At the r2SCAN+rVV10 level, Ag2ZnBe3Al2Te8 [P1] shows a ΔE_f of -0.4 eV atom⁻¹.

According to r2SCAN+rVV10, K3Al12O4N10 [I-4m2] has a ΔE_f of -1.8 eV atom⁻¹.

According to r²SCAN, D03 Ta3W [Fm-3m] has a ΔE_f of 0.0 eV atom⁻¹.

According to r²SCAN, CuSc3O6 [R3] has a ΔE_f of -3.0 eV atom⁻¹.

At the r2SCAN+D4 level, V2O5 [P4/n] shows a ΔE_f of -2.5 eV atom⁻¹. As measured, V2O5 (Pmmn) has a formation enthalpy of -1552.4 kJ/mol.

According to r2SCAN+rVV10, KInGe4Se10 [I-4] has a ΔE_f of -0.5 eV atom⁻¹.

At the r2SCAN0 level, rock-salt BaO [Fm-3m] shows a ΔE_f of -2.8 eV atom⁻¹. As measured, it has a formation enthalpy of -548 kJ/mol (quoted experimental value).

According to r²SCAN, HfZnGe [I4/mmm] has a ΔE_f of -0.5 eV atom⁻¹.

According to r²SCAN, Ba5(AsO4)3F [P63/m] has a ΔE_f of -2.6 eV atom⁻¹.

At the r²SCAN level, CaCoC2 [Amm2] shows a ΔE_f of -0.1 eV atom⁻¹.

At the r²SCAN level, Y2Ta2WGe4 [P21/c] shows a ΔE_f of -0.6 eV atom⁻¹.

According to GGA-PBEsol, Ti3NbN5 [Cmcm] has a ΔE_f of -1.5 eV atom⁻¹.

At the r²SCAN level, Ca7Sc2O10 [P-1] shows a ΔE_f of -3.4 eV atom⁻¹.

According to r²SCAN, Cu3Al [I4/mmm] (nonmagnetic calculation) has a ΔE_f of -0.2 eV atom⁻¹. When Cu3Al (phase not stated) is measured, the formation enthalpy is -16.8 kcal/mol (298 K).

According to r²SCAN, ZnGeF6 [R-3] has a ΔE_f of -2.7 eV atom⁻¹.

According to r2SCAN+rVV10, NaMo3Te3 [P63/m] has a ΔE_f of -0.5 eV atom⁻¹.

At the r²SCAN level, La3NbO7 [Cmcm] shows a ΔE_f of -3.6 eV atom⁻¹.

At the r2SCAN+U+rVV10 level, Cu5O6 [C2/m] shows a ΔE_f of -0.7 eV atom⁻¹.

According to r²SCAN, Hf16Ni31HgAl16 [I-4m2] has a ΔE_f of -0.6 eV atom⁻¹.

According to r²SCAN, LiY2SbO6 [R3] has a ΔE_f of -2.8 eV atom⁻¹.

According to r²SCAN, TaRu8Rh19 [P3m1] has a ΔE_f of -0.1 eV atom⁻¹.

According to r²SCAN, ZnScGaTiO6 [P21/m] has a ΔE_f of -2.7 eV atom⁻¹.

According to r²SCAN, KB3CN2 [Amm2] has a ΔE_f of -0.9 eV atom⁻¹.

According to r²SCAN, FeCo3Pt2 [P4/mmm] has a ΔE_f of -0.1 eV atom⁻¹.

According to r²SCAN, CaCO3 [Cmcm] has a ΔE_f of -2.4 eV atom⁻¹. When CaCO3 (α (calcite)) is measured, the formation enthalpy is -1208 kJ/mol (298 K).

According to r²SCAN, Ti2MoTe2S4 [R-3m] has a ΔE_f of -1.1 eV atom⁻¹.

According to r²SCAN, Au4In7Bi [P-43m] has a ΔE_f of -0.3 eV atom⁻¹.

According to HSE06, Ta2O5 [I4/mmm] (nonmagnetic calculation) has a ΔE_f of -2.9 eV atom⁻¹. Measurements on Ta2O5 (phase not stated) find a formation enthalpy of -489 kcal/mol, or -3.029 eV/atom (298 K).

At the r²SCAN level, Zr3Au2N2 [R-3m] shows a ΔE_f of -1.3 eV atom⁻¹.

According to r²SCAN, Na2Pb2(SO4)3 [I213] has a ΔE_f of -1.7 eV atom⁻¹.

At the r2SCAN+rVV10 level, Ba4Sr12LaAsS16 [I4/m] shows a ΔE_f of -2.4 eV atom⁻¹.

According to r²SCAN, BeAl2Si34C36 [Cm] (no spin) has a ΔE_f of -0.2 eV atom⁻¹.